Simulation summary

compound  space group  case  measured  theory  remark  result
ReSTe  R3m  -  -  r2SCAN+rVV10  -  bulk modulus B 46 GPa
Ga₅AlP₆  P3m1, #156  -  -  GLLB-SC  -  calculated VBM–CBM gap 2.61 eV
alpha-tungstic oxide  P4/nmm, #129  under biaxial strain of -2% in the (001) plane  unstrained WO3 (P21/c): electron mass = 0.9 m_e (298 K, approximate value)  GGA-PBE  doubtful  electron effective mass m* 0.26 mₑ
tricesium arsenide (Cs₃As)  P6₃/mmc, #194  -  Cs3As (P63cm): volume = 46.77 Å³/atom (293 K, diffraction)  r²SCAN  -  cell volume per atom 47.1 Å^3/atom
LuZrPtAu₃  Cm, #8  at p = 8 GPa  -  GGA-PBE  -  maximum distance from Pt to its first-shell neighbors 3.001 Å; dilatation ΔV/V -5.174 %
ordered Cd₀.₅Zn₀.₅Cl₂  -  2D slab, ε_biax = +3.6% in plane  -  LDA  without LO-TO splitting  ω_max(Γ) 246 cm-1
LiRh₂As  Fm3̄m, #225  at p = 12 GPa  -  optB88-vdW  -  calculated VBM–CBM gap 0.00 eV
Nb₂S₂TeSe  R3m, #160  under biaxial strain of +0.75% in the (0001) plane  -  PBE+D3(BJ)  -  mean density of states in a window of roughly ±0.4 eV centred on EF 0.742 states/eV per atom; average in-plane normal stress (+ tensile, − compressive) 1.556 GPa